First-principles data

r²SCAN gives fluorite-type CoSi2 (space group Fm-3m) (-1.5% biaxial strain in the (111) plane) (remark: doubtful) a strain energy of 6.606 meV per atom. GGA-PBEsol predicts that a nanosheet of VHfS2Se2 (uniaxial strain of -1% parallel to the shortest primitive vector) has an electronic density of states near the Fermi level (within about 0.2 eV) of 0.449 states/eV per atom, a spin polarization near EF of 69.10 %, a largest on-site spin moment of 1.054 Bohr magnetons, a strain energy of 0.900 meV per atom and a uniaxial stress as force per unit width (positive for tension) of -0.729 N/m. As measured, ZnSe (F-43m) has a volume of 22.76 Å³/atom (diffraction). rev-vdW-DF2 predicts that zinc selenide (ZnSe) (space group P4/nmm) has a cell volume per atom of 22.5 Å^3/atom. GGA-PBEsol predicts that In2PAs (space group R3m) has a cell length a of 4.231 Å, a c-axis length of 41.48 Å, a theoretical density of 5.198 g cm⁻³, an average distance from each atom to its closest neighbor of 2.576 Å, a minimum first-shell distance around In of 2.548 Å and a maximum distance from In to its first-shell neighbors of 2.634 Å. GGA-PBE gives Cd5Be3Te8 (space group Cm) a cell volume per atom of 30.6 Å^3/atom. HSE06@PBE predicts that magnesium zinc telluride (Mg3Zn5Te8) (space group Pm) has a computed band gap of 2.33 eV. GGA-PBEsol gives Hf2GeSiO8 (space group I-4) (remark: doubtful) a harmonic average of the effective mass of holes over crystal directions of 1.401 m0. revPBE+D3(BJ) predicts that In4P2AsSb (space group R3m) (remark: doubtful: it includes the strain energy of another functional's geometry) has a ΔEf of -0.05 eV per atom. r²SCAN gives scandium tantalum niobium oxide (Sc2TaNbO8) (space group C2) an electron band mass of 2.23 m0. GGA-PBE gives SnCSi6 (space group P-42m) (-0.5% (001) biaxial strain) a strain energy of 0.511 meV per atom and an avg. in-plane stress (+ = tension) of -0.821 GPa. r²SCAN gives L12 PtNi3 (space group Pm-3m) (at p = 8 GPa) a cell volume per atom of 11.5 Å^3/atom. In the lab, BP (F-43m) shows a shear modulus of 157 GPa (polycrystal, derived from nanoindentation modulus and X-ray bulk modulus) and a Young's modulus of 324 GPa. rVV10 predicts that BP (space group P63/mmc) has a Voigt–Reuss–Hill shear modulus of 45.41 GPa, a polycrystalline Young's modulus (Hill) of 111.7 GPa, an elastic modulus C11 of 388.1 GPa, an elastic modulus C12 of 102.3 GPa, an elastic modulus C13 of -0.50 GPa and an elastic modulus C33 of 29.38 GPa. DFT-LDA gives HfGeSi4N8 (space group R3m) (-1% (10-10) biaxial strain) a cell volume per atom of 9.1 Å^3/atom. PBE+D3 gives alpha-SnO (space group P4/nmm) (-0.75% biaxial strain in the (001) plane) (remark: without LO-TO splitting) a top zone-centre optical mode of 489 cm-1. PBE+D3(BJ) predicts that Ga4TeSe2S (space group P3m1) has a cell volume per atom of 25.1 Å^3/atom. In the lab, unstrained CuAl (C2/m) shows a volume of 14.03 Å³/atom (diffraction). DFT-LDA gives CuAl (space group P-6m2) (-1.5% uniaxial strain along [0001]) a cell volume per atom of 12.8 Å^3/atom. MACE-MPA-0 (machine-learned potential) gives lanthanum yttrium telluride (LaYTe3) (space group P3m1) an incompressibility of 40 GPa. GGA-PBEsol predicts that HfWSbP (space group Imm2) ((001) biaxial strain, ε∥ = +2.4%, ε⊥ = 0) (remark: doubtful) has an electronic density of states near the Fermi level (within about 0.2 eV) of 0.170 states/eV per atom and a ⟨vF⟩ of 3.674 10⁵ m/s. GGA-PBEsol predicts that a nanosheet of Sn2GeZnO4 has a cell length a of 4.110 Å, a lattice parameter b of 6.854 Å, an average distance from each atom to its closest neighbor of 2.007 Å and a thickness between the outermost atoms of 2.368 Å. PBE+D3(BJ) gives lead magnesium iodide (PbMg2I6) (space group R3m) a ΔEf of -1.21 eV per atom. In experiments on unstrained LaTiO3 (phase not stated), the saturation moment per atom is 0.0014 μB (4.2 K, weak ferromagnet). GGA-PBE gives lanthanum titanium oxide (LaTiO3) (space group P3m1) (in the LaYO3 lattice) a magnetization M of 0.20 μ_B/atom. HSEsol gives zinc-blende SiSn (at p = 2 GPa) a computed band gap of 1.02 eV. MACE-MPA-0 (machine-learned potential) predicts that barium bismuth niobium oxide (Ba2BiNbO6) (space group P4/mmm) (at p = 2.5 GPa) has a cell volume per atom of 16.0 Å^3/atom. GGA-PBEsol gives titanium niobium vanadium nitride (Ti2Nb2VN5) (space group I4mm) ((100) biaxial strain, ε∥ = +2%, ε⊥ = 0) an electronic density of states near the Fermi level (within about 0.2 eV) of 0.536 states/eV per atom and an avg. in-plane stress (+ = tension) of 12.72 GPa. r²SCAN gives SnGeSi2O8 (space group Imm2) (+1% uniaxial strain along [010]) a computed Eg^dir of 3.453 eV. GGA-PBEsol gives Ag3SbO3 (space group R3c) a theoretical density of 8.117 g cm⁻³, an average distance from each atom to its closest neighbor of 2.077 Å, a cell length a of 8.038 Å, a c-axis length of 10.82 Å and an average nearest-neighbor distance at the 3-coordinate Sb site of 1.967 Å. PET-MAD-S 1.6+D3(BJ) (machine-learned potential) gives In2SeS (space group Pm) (Pm chemical order, 56% hetero-pairs) a total energy with respect to the Pm configuration with 50% unlike-atom pairs of -1.559 meV per atom. GGA-PBEsol predicts that titanium niobium nitride (Ti4NbN5) (space group R-3m) (uniaxially strained by -1.6% along [0001]) has an average lateral strain of 0.515 %. revPBE predicts that Y2ScBN4 (space group Cm) (remark: doubtful: it includes the strain energy of another functional's geometry) has a ΔEf of -1.33 eV per atom. HSE03 predicts that yttrium scandium indium nitride (YSc4InN6) (space group Cm) has a computed Eg^dir of 1.412 eV. DFT-LDA gives BaSrZrSnO6 (space group F-43m) (+2.4% biaxial strain in the (001) plane, other dimensions held) a computed band gap of 3.72 eV. GGA-PBEsol predicts that ruthenium iridium oxide (RuIrO4) (space group P-421m) has an electronic density of states near the Fermi level (within about 0.4 eV) of 0.487 states/eV per atom.